[GGA-PBEsol] Cu3NiPt2 in P-3m1, +1% biaxial strain in the (0001) plane: average DOS within approximately ±0.2 eV of the Fermi level = 0.871 states/eV per atom, spin polarization near E_F = -51.62 %, largest single-site spin moment (m_max) = 0.737 Bohr magnetons
[rev-vdW-DF2] W4SSe7 in P3m1: electron effective mass = 0.54 m_0
[r²SCAN] hexagonal trilithium antimonide in P6_3/mmc: electron effective mass = 0.29 m_0
[SevenNet-0 (machine-learned potential)] Pd2LiBi in Pm-3m: shear modulus (VRH average) = 10.45 GPa, Young's modulus (Voigt–Reuss–Hill average) = 30.14 GPa, maximum phonon frequency at Γ (simulation cell) = 446.6 1/cm, energy relative to the Fm-3m ordering = 36.49 meV per atom, isotropic Poisson ratio (VRH) = 0.442
[GFN1-xTB (tight binding)] Cu5Cl4Br in I4/mmm: mean atomic volume = 17.4 A^3/atom
[GGA-PBEsol] NbTa2VO8 in Cmm2, -1% biaxial strain in the (001) plane: mean atomic volume = 11.3 A^3/atom
[r²SCAN] MoAg in Cmmm, +2% biaxial strain in the (100) plane: average DOS within approximately ±0.2 eV of the Fermi level = 0.675 states/eV per atom, average v_F = 5.764 10⁵ m/s, ΔE vs. the undeformed cell = 1.737 meV per atom, average in-plane stress (tensile positive) = 0.996 GPa
[SevenNet-l3i5 (machine-learned potential)] GaScCu2O4 in P-3m1: elastic modulus C44 = 24.86 GPa
[rigid-ion Morse (force field)] monoclinic zirconium oxide in P2_1/c, -1% uniaxial strain along [010]: ΔE vs. the undeformed cell = 0.952 meV per atom, uniaxial stress σ (positive in tension) = -2.198 GPa
[GGA-PBEsol] K3TaNb2O9 in Cmmm: unit-cell parameter a = 5.639 Å, lattice constant b = 16.92 Å, c = 3.987 Å, density = 5.483 g cm⁻³, nearest-neighbor distance averaged over all atoms = 2.157 Å
[PET-OMat-S (machine-learned potential)] Ni3Co4Mn in P-4m2: mean atomic volume = 11.1 A^3/atom
[GGA-PBEsol] FeSb2S4 in Pnma (remark: doubtful): mean atomic volume = 18.9 A^3/atom; vs observed: volume = 21.65 Å³/atom (diffraction)
[GGA-PBEsol] SnPdAg2 in P3m1: mean atomic volume = 17.9 A^3/atom
[PBE+D3(BJ)] VInP2Br2 in P-6m2: enthalpy of formation = -0.40 eV/atom
[r²SCAN] Cu5IrWTi3 in Amm2, at 8 GPa: average DOS within approximately ±0.2 eV of the Fermi level = 0.609 states/eV per atom
[GGA-PBEsol] GeSi5N8 in R-3m, -3% biaxial strain in the (0001) plane, other dimensions held: min. optical phonon freq. at Γ (imag. as negative) = 233.0 1/cm, mean electronic dielectric constant ε_∞ = 5.369, n_avg (long-wavelength limit, mean over directions) = 2.317, optical birefringence (extraordinary minus ordinary) = 0.067
[GGA-PBEsol] InGaZnO4 (indium gallium zinc oxide) in R3m: unit-cell parameter a = 3.315 Å, c = 25.75 Å, density = 6.382 g cm⁻³, nearest-neighbor distance averaged over all atoms = 1.982 Å, shortest O–neighbor distance in the first coordination shell = 1.914 Å, distance from O to its farthest first-shell neighbor = 2.194 Å; vs observed: InGaZnO4 (amorphous): density = 5.9 g/cm³ (film, X-ray reflectivity)
[DFT-LDA] PdCoPt3Ni3 in P-4m2: enthalpy of formation = -0.03 eV/atom
[SevenNet-l3i5 (machine-learned potential)] Ta2LiKO6 in R32: mean atomic volume = 12.4 A^3/atom
[revTPSS] Mo2GeSn in P-6m2, at 4 GPa: mean atomic volume = 16.5 A^3/atom
[PBE+D3(BJ)] ReMo2NbS8 in P-6m2, +1.6% biaxial strain in the (0001) plane: mean atomic volume = 18.1 A^3/atom
[HSE06@PBE] GeSiO4 in I4_1md, +0.5% uniaxial strain along [110]: calculated E_gap = 4.98 eV
[GGA-PBEsol] high-temperature trivanadium pentoxide, -2% biaxial strain in the (001) plane: unit-cell parameter a = 9.774 Å, lattice constant b = 4.818 Å, c = 7.117 Å, density = 4.958 g cm⁻³, nearest-neighbor distance averaged over all atoms = 1.899 Å, shortest O–neighbor distance in the first coordination shell = 1.831 Å; vs observed: unstrained V3O5 (low-temperature phase, P2/c): density = 4.72 g/cm³ (298 K, calculated from X-ray cell)
[DFT-LDA] In5GaNAs5 in Cm, -0.75% uniaxial strain along [001]: ΔE vs. the undeformed cell = 0.242 meV per atom, uniaxial stress σ (positive in tension) = -0.433 GPa